First-principles data

compound, symmetry, case, theory, remark, result, experiment
Ca3Cu3SbPAs, No. 174, -, MACE-MPA-0 (machine-learned potential), -, lowest ω_opt(Γ) (< 0 if imaginary) -34.01 cm⁻¹, -
Li2TaNbO6, No. 5, "(100) biaxial strain, ε = -1%", GGA-PBEsol, -, first-shell Ta bond distance (max.) 2.020 Å; out-of-plane strain normal to (100) 0.121 %, -
vanadium pentasulfide (V2S5), No. 139, -, LDA, -, average volume per atom 27.7 A^3/atom, -
BaSr2Zr3O9, No. 164, in the BaSr2Ti3O9 lattice, AM05, -, calculated E_gap 3.37 eV, -
CaGa2S4, Cccm, -, GGA-PBEsol, -, average electron effective mass 0.47 mₑ, -
TaPt2Si3, No. 26, -, PET-OMat-S (machine-learned potential), -, bulk modulus B 172 GPa, -
HfSnGe2O8, No. 82, -, GGA-PBEsol, -, unit-cell edge length a 4.834 Å; lattice constant c 10.59 Å; ρ 7.660 g/cm3; nearest-neighbor distance averaged over all atoms 1.838 Å; shortest Hf–neighbor distance in the first coordination shell 2.098 Å; first-shell Hf bond distance (max.) 2.254 Å, -
boron arsenide (BAs), No. 187, -, LDA, -, Voigt–Reuss–Hill shear modulus 41.09 GPa; polycrystalline Young's modulus (Hill) 101.6 GPa; C11 364.0 GPa; C12 112.6 GPa; C13 0.76 GPa, "BAs (cubic, F-43m): Young's modulus = 388 GPa (single crystal); BAs (zincblende, F-43m): shear modulus = 128 GPa (single crystal, averaged)"
InGa2P2Sb, No. 44, -, GGA-PBEsol, -, ρ 4.994 g/cm3; nearest-neighbor distance averaged over all atoms 2.437 Å; unit-cell edge length a 4.064 Å; unit cell dimension b 12.36 Å; lattice constant c 5.797 Å; average P-site bond length (4 nearest neighbors) 2.433 Å, -
Ti3ZrO8, No. 25, -, GGA-PBE, doubtful, average electron effective mass 1.37 mₑ, -
VNbO4, Pmma, spins ferromagnetic, HSE06, -, magnetization M 0.33 Bohr magnetons per atom, -
SiGe, No. 53, "(001) biaxial strain, ε = -3%", GGA-PBEsol, -, average volume per atom 20.6 A^3/atom, -
δ-HAlO2, No. 31, -, GGA-PBE, -, calculated min. direct gap 5.687 eV, -
Mo4SSe7, Cm, at 2 GPa, PBE0@PBE, -, calculated min. direct gap 2.220 eV, -
Hg3CdS2Te2, No. 123, -, GGA-PBE, -, ρ 8.363 g/cm3; nearest-neighbor distance averaged over all atoms 2.866 Å; unit-cell edge length a 4.172 Å; lattice constant c 11.79 Å; average Hg-site bond length (6 nearest neighbors) 2.973 Å, -
lead titanate (PbTiO3), No. 160, -, GGA-PBE, without LO-TO splitting, highest optical phonon frequency at Γ 568 cm⁻¹, "PbTiO3 (tetragonal, P4mm): highest zone-centre phonon = 794 cm⁻¹ (single crystal, A1(LO3) mode, Raman)"
orthorhombic tridymite (SiO2), C2221, -1.6% biaxial strain in the (100) plane, Vashishta (force field), -, strain energy 1.665 meV per atom; mean biaxial stress (tension positive) -1.185 GPa, -
GeSiSb2O, No. 9, -, GGA-PBEsol, -, average volume per atom 23.7 A^3/atom, -
Ta3Nb3C2N4, Cm, "+2% biaxial strain in the (001) plane, other dimensions held", GGA-PBEsol, -, nearest-neighbor distance averaged over all atoms 2.204 Å; shortest C–neighbor distance in the first coordination shell 2.187 Å; first-shell C bond distance (max.) 2.261 Å, -
Heusler MgNi2In, -, -, r²SCAN, -, average volume per atom 14.3 A^3/atom, -
Au10InBi, C2, -1% biaxial strain in the (100) plane, GGA-PBEsol, -, mean density of states in a window of roughly ±0.4 eV centred on EF 0.289 states/eV per atom; strain energy 1.905 meV per atom; mean biaxial stress (tension positive) -1.648 GPa, -
TiNbRu2, P4/mmm, -, MACE-MPA-0 (machine-learned potential), -, Voigt–Reuss–Hill shear modulus 72.47 GPa; polycrystalline Young's modulus (Hill) 196.0 GPa; C11 363.5 GPa; C12 119.2 GPa; C13 175.3 GPa; C33 326.1 GPa, -
CuLaTe2, No. 166, -, SevenNet-0 (machine-learned potential), -, average volume per atom 28.5 A^3/atom, -
4H-SiC, P63mc, +1.6% biaxial strain in the (0001) plane, Tersoff (force field), -, strain energy 9.476 meV per atom; mean biaxial stress (tension positive) 9.121 GPa, -
K2S, Fm-3m, -, LDA, -, bulk modulus B 26 GPa, -
Ba3HfTi2O9, Cm, -1.5% biaxial strain in the (001) plane, GGA-PBEsol, -, unit-cell edge length a 9.758 Å; unit cell dimension b 5.625 Å; lattice constant c 7.063 Å; ρ 7.112 g/cm3; nearest-neighbor distance averaged over all atoms 2.145 Å; shortest Ba–neighbor distance in the first coordination shell 2.813 Å, -
FeSe, P4/nmm, -1.5% biaxial strain in the (001) plane, GGA-PBE, doubtful, mean density of states in a window of roughly ±0.2 eV centred on EF 0.785 states/eV per atom; mean Fermi speed 2.466 10⁵ m/s, -
mercuric fluoride (HgF2), No. 225, 10 GPa, PBE+D3(BJ), doubtful, ε∞ (isotropic average) 3.787, -
Cs2PtI6, Fm-3m, +0.8% biaxial strain in the (111) plane, r²SCAN, -, calculated min. direct gap 0.804 eV, "unstrained Cs2PtI6 (Fm-3m): optical gap = 1.3 eV (powder, UV-vis-NIR with integrating sphere)"
BaPbPI, No. 25, -, GGA-PBE, without LO-TO splitting, highest optical phonon frequency at Γ 248 cm⁻¹, -
RuNbN2, R-3m, on the lattice of CrNbN2, r²SCAN, -, mean density of states in a window of roughly ±0.2 eV centred on EF 0.349 states/eV per atom; mean Fermi speed 5.977 10⁵ m/s, -
Fe2Co3MnNi2, No. 47, -, PET-OMat-S (machine-learned potential), -, E_f 0.01 eV/atom, -